DFT results

Compound, Symmetry, System, Theory, Remark, Result, observed
Ca (calcium), -, "(110) surface slab, about 14 Å thick, with Ba for the outermost Ca", GGA-PBE, -, mean density of states in a window of roughly ±0.2 eV centred on E_F 1.530 states/eV per atom, -
CsYCdSe3, "Cmcm, No. 63", "Al_Cd defect, 25% Al", PW91, -, calculated largest gap near E_F 2.121 eV; calculated occupied-unoccupied gap 0.000 eV, "CsYCdSe3 (Cmcm): optical gap 2.54 eV (for light along the 11.1 Å axis, at an unstated temperature, by optical absorption, on a single crystal)"
ZrCl4 (zirconium tetrachloride), "P-1, No. 2", "Br_Cl defect (1-fold site), 1 in 24", r²SCAN, -, calculated largest gap near E_F 3.664 eV; calculated occupied-unoccupied gap 3.664 eV, -
HfZrS4, "P-3m1, No. 164", "Sb_S defect (next to 3 Hf), 1 in 16", LDA, "doubtful: the moment doesn't fit the electron count, so bands are partly filled on this k-mesh", total spin moment per cell 0.507 Bohr magnetons; largest local spin magnetic moment μ_spin 0.219 Bohr magnetons, -
Ni2InBi, "Pmn21, No. 31", -, GGA-PBE, -, V/N 17.9 Å^3/atom, -
TiMoSi2, "Pmn21, No. 31", "(100) surface plane, 7.9 Å film", r²SCAN, -, E_vac − E_F 4.33 eV, -
WMoS4, "P-6m2, No. 187", "Cr_Mo defect, under +3% of biaxial strain in the (0001) plane, 1 in 4", PBE+D3(BJ), doubtful, lattice parameter a 3.245 Å; cell length c 11.94 Å; mean distance between the dopant and its 6 nearest neighbours 2.347 Å; relative variation of the volume per atom -0.401 %, -
ZrTaS2Se2, "Pm, No. 6", "ultrathin sheet, 2 layers", LDA, doubtful, E_vac − E_F 5.42 eV, -
LaY2LuO6, "P3m1, No. 156", "Mg_Lu defect, 1 in 4", SevenNet-l3i5+D3(BJ) (machine-learned potential), -, substitution energy 4.55 eV, -
SnSi, "Pmma, No. 51", "(100) surface plane, 6.4 Å film, hydrogen-capped", GGA-PBE, -, surface energy referenced to the bulk and molecular H2 0.244 J/m^2, -
Zn4SO3, "P3m1, No. 156", -, GGA-PBE, -, E_form -1.24 eV atom⁻¹, -
VPtSi, F-43m, -, rev-vdW-DF2, -, mean density of states in a window of roughly ±0.4 eV centred on E_F 0.919 states/eV per atom; spin polarisation in the vicinity of the Fermi level 77.74 %; largest local spin magnetic moment μ_spin 1.002 Bohr magnetons, -